LDA predicts that Ge2SbPO in Cm ((100)-plane biaxial strain: -0.75%) has a calculated band gap of 0.00 eV.
r2SCAN gives WRe in Cmmm (-2% biaxial strain in the (100) plane) a density of states within about 0.2 eV of the Fermi level of 0.738 states/eV per atom, a mean Fermi velocity of 7.695 10⁵ m/s, an energy relative to the unstrained cell of 20.06 meV/atom and a mean in-plane stress, positive in tension of -10.54 GPa.
rigid-ion Morse (force field) predicts that cubic barium zirconium oxide ((110)-plane biaxial strain: -0.8%) has a volume of 14.6 Å³ per atom. As measured, unstrained BaZrO3 (Pm-3m) has a volume of 14.73 Å³/atom (diffraction).
HSE06 gives CdHgSTe in R3m ((0001)-plane biaxial strain: +3%) a calculated smallest direct gap of 0.226 eV.
r2SCAN predicts that GaAl2BN4 in Pm has a mean electron effective mass of 0.34 electron masses.
PET-OMat-S (machine-learned potential) gives LiPbTiH6 in F-43m (remark: without LO-TO splitting) a highest zone-center phonon frequency of 1562 cm⁻¹.
HSE06@PBE gives BN in F-43m a calculated band gap of 5.87 eV. Measurements on BN (F-43m) find a band gap of 6.0 eV (cubic, uncertainty 0.5 eV, X-ray emission spectra).
PBE predicts that a sheet of CaH4CdO4 has an ionization potential of 4.59 eV.
PBE predicts that a sheet of MoSeTe has a lattice constant a of 3.431 Å, a mean distance to the nearest neighbour of 2.611 Å, a height between the outermost atoms of 3.478 Å, a shortest distance from Se to its first shell of neighbours of 2.557 Å and a longest distance from Se to its first shell of neighbours of 2.557 Å.
r2SCAN gives PbTl2C2 in P-3m1 a density of states within about 0.2 eV of the Fermi level of 0.662 states/eV per atom.
HSE06@PBE predicts that alpha-Ga2O3 in R-3c has a calculated smallest direct gap of 4.731 eV. In the lab, it shows a smallest direct gap of 5.3 eV (α (corundum)).
PBEsol predicts that Co2GaSn in P4/mmm has a mean Fermi velocity of 4.361 10⁵ m/s and a largest spin moment on one atom of 0.727 μB.
HSE06@PBE gives KNaZn2F6 in Fm-3m (+3% strain along [001], no Poisson relaxation) a calculated band gap of 5.74 eV.
LDA gives PbZrNAs in P3m1 (pressure: 1 GPa) a density of states within about 0.2 eV of the Fermi level of 0.412 states/eV per atom and a mean Fermi velocity of 7.048 10⁵ m/s.
HSE03 gives a free-standing 2D crystal of CuSn3O4 a largest spin moment on one atom of 0.680 μB.
LDA predicts that Al4TeSe2S in P3m1 (-0.8% uniaxial strain along [1-100]) has a hole mass (harmonic mean over directions) of 0.305 m_e.
PET-OMat-S (machine-learned potential) gives a sheet of GeBi2Te4 (+1% biaxial strain in its plane) an energy relative to the unstrained cell of 1.268 meV/atom and a mean in-plane stress, positive in tension of 0.831 N/m.
AM05 gives SrLa in Pm-3m a formation energy of 0.18 eV per atom.
PBEsol predicts that KScNb2O6 in Amm2 has a volume of 12.8 Å³ per atom.
PBEsol predicts that Cd3S2Te in P3m1 has a shear modulus (Hill average) of 15.12 GPa, a Young's modulus (Hill average) of 41.36 GPa, an elastic constant C11 of 77.10 GPa, an elastic constant C12 of 41.66 GPa, an elastic constant C13 of 37.01 GPa and an elastic constant C33 of 85.19 GPa.
PBEsol gives β-trisilicon tetranitride in P63/m ((10-10)-plane biaxial strain: -1.6%) a static dielectric constant of 8.2. As measured, unstrained Si3N4 (P63/m) has a static permittivity of 7.9 (ceramic, hot-pressed, at 10 GHz).
revPBE gives Mo (molybdenum) an elastic constant C44 of 101.5 GPa, a Poisson's ratio (Hill average) of 0.304, a longitudinal speed of sound in a polycrystal of 6.500 km/s, a transverse speed of sound in a polycrystal of 3.450 km/s and an elastic Debye temperature of 455.6 K. As measured, Mo (Im-3m) has a C44 of 110 GPa (single crystal, 293 K, ultrasonic), a Poisson's ratio of 0.3 (bcc, polycrystal, from sound speeds), a longitudinal speed of sound of 6250 m/s (298 K), a transverse speed of sound of 3.41 km/s (bcc, at 2.25 MHz) and a Debye temperature of 460 K (calorimetric, natural isotopic composition).
PBE gives YScB2O6 in R-3 ((0001)-plane biaxial strain: +3%) a lattice constant a of 5.040 Å, a lattice constant c of 15.54 Å, a density of 3.665 g/cm³, a mean distance to the nearest neighbour of 1.568 Å, a shortest distance from Sc to its first shell of neighbours of 2.164 Å and a longest distance from Sc to its first shell of neighbours of 2.164 Å.
B3LYP predicts that Si5Ge3 in P-43m ((110)-plane biaxial strain: -2%) has a calculated band gap of 1.37 eV.
PBE predicts that NbReCo2P2 in Pmn21 has a volume of 12.3 Å³ per atom.
LDA gives LiMg2Pt in Fm-3m ((111)-plane biaxial strain: -1%) a density of states within about 0.2 eV of the Fermi level of 0.346 states/eV per atom, a mean Fermi velocity of 8.460 10⁵ m/s, an energy relative to the unstrained cell of 2.075 meV/atom and a mean in-plane stress, positive in tension of -1.902 GPa.
PET-OMAD-S (machine-learned potential) gives Co2ZrSi2 in I4/mmm (+3% uniaxial strain along [001]) a volume of 13.3 Å³ per atom.
MACE-MPA-0 (machine-learned potential) gives Bi2FeAlO6 in R3 (+1% strain applied along the [0001] axis) an energy relative to the unstrained cell of 0.611 meV/atom and a uniaxial stress, positive in tension of 1.562 GPa.
PBEsol gives TaNbSi2 in Immm a lowest optical phonon at the zone centre (negative if imaginary) of -80.64 cm⁻¹.
MS2 gives AuAgSe in Pmmm (pressure: 15 GPa) a density of states within about 0.2 eV of the Fermi level of 0.269 states/eV per atom.
PET-OMat-S (machine-learned potential) gives LiAg2 in P-3m1 a formation energy of -0.13 eV per atom.
mBJ predicts that rock-salt LiCl in Fm-3m (at 3 GPa) (remark: doubtful) has a hole mass (harmonic mean over directions) of 1.305 m_e.